[DFT (PBEsol)] Ga3AlSb4 [Cm]: V/N = 28.8 Å³ per atom
[DFT (PBEsol)] Mo2In2C [P6_3/mmc], +2% (0001) biaxial strain: V/N = 16.8 Å³ per atom
[hybrid DFT (HSE06)] PdCuSn6 [P-1]: V/N = 23.9 Å³ per atom
[DFT (r2SCAN)] stillwellite-type PbBPO5: V/N = 11.9 Å³ per atom; vs observed: volume 11.55 Å³/atom (diffraction)
[DFT (LDA)] CO2-III [Cmce], at 4 GPa: V/N = 10.5 Å³ per atom; vs observed: CO2 (Pa-3) at ambient pressure: volume 14.82 Å³/atom (150 K, diffraction)
[DFT (LDA)] MgPbSnTe3 [P3m1], +3% uniaxial strain along [0001]: V/N = 29.4 Å³ per atom
[rev-vdW-DF2] Mo2ReS4Se2 [Cm], pressure: 1 GPa: V/N = 18.2 Å³ per atom
[PET-OMat-S (machine-learned potential)] TiCo8 [I4/mmm], -2.4% [001] uniaxial strain: V/N = 11.2 Å³ per atom
[PET-OMat-S (machine-learned potential)] Mn2Al3Ga3 [P2/m]: V/N = 14.4 Å³ per atom
[optPBE-vdW] Al5PtPd2 [I4/mmm]: V/N = 15.1 Å³ per atom
[rVV10] C6H16B2Cl4N2 [P-1]: V/N = 9.7 Å³ per atom
[DFT (r2SCAN)] In2Al4Sb3As3 [P3m1]: V/N = 27.8 Å³ per atom
[DFT (LDA)] Hf4C2AsS [P-6m2]: V/N = 14.6 Å³ per atom
[PET-OMat-S (machine-learned potential)] RuAsS [P2_1]: V/N = 16.6 Å³ per atom
[PET-OMat-S (machine-learned potential)] FeCo2Rh [Pmm2] (remark: not the ground state): V/N = 12.1 Å³ per atom
[DFT (r2SCAN)] BaTa4O6 [P4/mmm]: V/N = 13.1 Å³ per atom
[vdW-DF3-opt2] YCd2 [Cmcm]: V/N = 23.6 Å³ per atom; vs observed: YCd2 (P-3m1): volume 24.09 Å³/atom (diffraction)
[DFT (PBEsol)] BiInSe2 [R-3m]: V/N = 27.4 Å³ per atom
[DFT (PBEsol)] BaMgAg2Al [F222], I-4m2 order: V/N = 24.1 Å³ per atom
[GFN1-xTB (tight binding)] SnGe4Si7 [Cm], -1% biaxial strain in the (010) plane: V/N = 23.2 Å³ per atom
[rVV10] Hf2Zr2Se7Te [Cm], at 3 GPa: V/N = 24.8 Å³ per atom
[EAM (force field)] Pt7Cu [Fm-3m], at 10 GPa: V/N = 14.0 Å³ per atom; vs observed: Pt7Cu (Fm-3m) at ambient pressure: volume 14.77 Å³/atom (diffraction)
[DFT (PBEsol)] rhombohedral LaGaO3 [R-3c], pressure: 1.5 GPa: V/N = 11.6 Å³ per atom; vs observed: LaGaO3 (R-3c) at ambient pressure: volume 11.91 Å³/atom (diffraction)
[HSEsol] WRu2Zn [Fm-3m]: V/N = 13.6 Å³ per atom
[MACE-MPA-0 (machine-learned potential)] KHBr2 [I4/mcm]: V/N = 29.0 Å³ per atom
[rMS-RPBEl] LaNiSb2 [P4/nmm]: V/N = 24.3 Å³ per atom
[HISS] Mg2RuCu [P4/mmm], +2% (110) biaxial strain: V/N = 15.2 Å³ per atom
[PET-MAD-S 1.6 (machine-learned potential)] Ca2Ta2O7 [Fd-3m], -0.8% uniaxial strain along [111]: V/N = 12.8 Å³ per atom; vs observed: unstrained Ca2Ta2O7 (Fd-3m): volume 12.67 Å³/atom (diffraction)
[r²SCAN+SOC] Hf2ZrTaW4Si4 [Amm2]: V/N = 15.9 Å³ per atom
[DFT (PBEsol)] Sr2SnH8 [C2/m]: V/N = 14.2 Å³ per atom
[PET-MAD-S 1.6 (machine-learned potential)] Sr2CdPBi [P4/mmm]: V/N = 33.4 Å³ per atom
[DFT (PBEsol)] CrRu2MgZn [Pmmn], +2.25% biaxial strain in the (100) plane: V/N = 14.2 Å³ per atom